DFT results

PBEsol run on C4 Sn2 Ta1 Ti1 (P3m1) finished: cell volume per atom = 14.7 Å^3/atom
PBEsol run on KRhSe2 (R3m), -1.5% biaxial strain in the (0001) plane finished: cell volume per atom = 22.1 Å^3/atom
Hartree-Fock run on Ag2 Ba1 O2 (I4_1/amd) finished: cell volume per atom = 20.7 Å^3/atom
LDA run on B20 NiSi finished: cell volume per atom = 10.9 Å^3/atom [measured: NiSi (Pnma): volume 12.10 Å³/atom (diffraction)]
HSE06 run on GaTaO4 (Cmmm), +2% uniaxial strain along [010] finished: cell volume per atom = 11.1 Å^3/atom
LDA run on Br2 Ga1 I1 (P-1), at 2 GPa finished: cell volume per atom = 28.5 Å^3/atom
LDA run on Co1 Si1 (P6_3/mmc) finished: cell volume per atom = 11.7 Å^3/atom
LDA run on ordered Na0.5Li1.5Te (P-4m2) finished: cell volume per atom = 23.8 Å^3/atom
HSE06 run on Cs1 K1 Na2 Te2 (P4mm), +2.4% biaxial strain in the (110) plane finished: cell volume per atom = 39.5 Å^3/atom
PBEsol run on As1 Ca2 Rh3 (R-3m) finished: cell volume per atom = 17.1 Å^3/atom
HSE06 run on Co2 In1 Mn1 (Fm-3m) (remark: doubtful) finished: cell volume per atom = 15.5 Å^3/atom
SG4 run on Cu2 Ga3 La1 (P6/mmm) finished: cell volume per atom = 16.9 Å^3/atom